half-Heusler NiSnZr, ε_biax = -1% in the (001) plane
functional: PBEsol
remark: without LO-TO splitting
top optical phonon: 237 cm-1

Co2AuNiAs2 (P-62m)
functional: LDA
remark: doubtful: it includes the strain energy of another functional's geometry
energy of formation: 0.2 eV/atom

alpha-Hf
functional: r2SCAN
volume: 22 Å³/atom
experimental value: volume 22.35 Å³/atom (diffraction)

CdHgSSe (Pmm2)
functional: PBE
calculated band gap: 0.0 eV

YInS2Cl2, sheet
functional: PBE
remark: doubtful
ionization energy: 7.1 eV

zinc-blende GaSb (F-43m), on the lattice of GaBi
functional: r2SCAN+D4
shear modulus (Hill average): 29.59 GPa
Young's modulus (Hill average): 67.82 GPa
elastic constant C11: 61.54 GPa
elastic constant C12: 17.12 GPa
elastic constant C44: 35.86 GPa
Poisson's ratio (Hill average): 0.146
experimental value: unstrained GaSb (F-43m): shear modulus 34.2 GPa (isotropic average of measured elastic constants), C11 89.7 GPa (single crystal, 298 K, adiabatic), C12 40.4 GPa (single crystal, 298 K, adiabatic); unstrained GaSb (ZnS type, F-43m): C44 43.2 GPa (single crystal, adiabatic); unstrained GaSb (zincblende, F-43m): Young's modulus 88 GPa (isotropic polycrystal average), Poisson's ratio 0.31

Ge2SbScSe5 (P3m1)
functional: LDA
volume: 23 Å³/atom

ordered NiGe0.125Si0.875 (Pm)
functional: PBE
remark: without LO-TO splitting
top optical phonon: 393 cm-1

ordered Hf0.25Zr0.75O2 (Cm)
functional: MACE-MPA-0+D3(BJ) (machine-learned potential)
volume: 15 Å³/atom

wurtzite CSn, under biaxial strain of +1.5% in the (0001) plane, other dimensions fixed
functional: PBE
mean distance to the nearest neighbour: 2.221 Å
shortest distance from C to its first shell of neighbours: 2.221 Å
longest distance from C to its first shell of neighbours: 2.224 Å

ordered Ge0.75Si0.25 (P3m1), ε_biax = -1.5% in the (0001) plane
functional: PET-OMat-S (machine-learned potential)
energy relative to the unstrained cell: 5.353 meV/atom
mean in-plane stress, positive in tension: -2.548 GPa

defect pyrochlore CsO6W2, ε_biax = -1% in the (001) plane
functional: PBE
density of states within about 0.4 eV of the Fermi level: 0.506 states/eV per atom
energy relative to the unstrained cell: 2.669 meV/atom
mean in-plane stress, positive in tension: -2.502 GPa